Crystal  Space group  Case  Theory  Result  measured
CoCu6Al  P4/mmm  -  PBEsol  a-axis lattice constant 3.609 Å; unit cell dimension c 7.065 Å; ρ 8.432 g/cm³; mean nearest-neighbour distance 2.510 Å  -
CrPd3  I4/mmm  7.5 GPa  r²SCAN  a-axis lattice constant 3.868 Å; unit cell dimension c 15.25 Å; ρ 10.81 g/cm³; mean nearest-neighbour distance 2.709 Å; distance from chromium to the closest atom in its first coordination shell 2.709 Å; distance from chromium to the furthest atom in its first coordination sphere 2.735 Å  -
C4H9PO4Se  Pc  -  HSE06+D3  a-axis lattice constant 7.363 Å; length of lattice vector b 5.190 Å; unit cell dimension c 13.49 Å; ρ 1.785 g/cm³; mean nearest-neighbour distance 1.252 Å; β (conventional cell) 123.5 degrees  -
TaMoReSe6  Cm  -  r²SCAN+D3(BJ)  a-axis lattice constant 13.17 Å; length of lattice vector b 3.326 Å; unit cell dimension c 10.04 Å; ρ 8.329 g/cm³; mean nearest-neighbour distance 2.525 Å; β (conventional cell) 121.9 degrees  -
La3CuSiSe7  P63  -  PBEsol  a-axis lattice constant 10.62 Å; unit cell dimension c 6.035 Å; ρ 5.975 g/cm³; mean nearest-neighbour distance 2.475 Å  a = 10.712 Å (hexagonal), density = 5.836 g/cm³ (hexagonal, calculated from X-ray cell)
C10H18  P21/c  1.5 GPa  HSE06+D3  a-axis lattice constant 4.997 Å; length of lattice vector b 10.02 Å; unit cell dimension c 8.903 Å; ρ 1.229 g/cm³; mean nearest-neighbour distance 1.094 Å; distance from hydrogen to the closest atom in its first coordination shell 1.090 Å  C10H18 (P21/c): a = 5.264 Å (100 K, synchrotron powder X-ray diffraction, on the paper's own axes)
CeFeSi  P4/nmm  +0.75% isotropic strain within the (001) plane  PBEsol  a-axis lattice constant 4.022 Å; unit cell dimension c 6.535 Å; ρ 7.037 g/cm³; mean nearest-neighbour distance 2.508 Å; distance from iron to the closest atom in its first coordination shell 2.328 Å; distance from iron to the furthest atom in its first coordination sphere 2.328 Å  unstrained CeFeSi (tetragonal, P4/nmm): a = 4.062, c = 6.752 Å (X-ray diffraction)
AgC6F5  Cmcm  -  HSE06+D3  a-axis lattice constant 10.04 Å; length of lattice vector b 11.34 Å; unit cell dimension c 5.665 Å; ρ 2.833 g/cm³; mean nearest-neighbour distance 1.415 Å  a = 9.87, b = 11.4, c = 5.612 Å (173 K, diffraction, on the paper's own axes)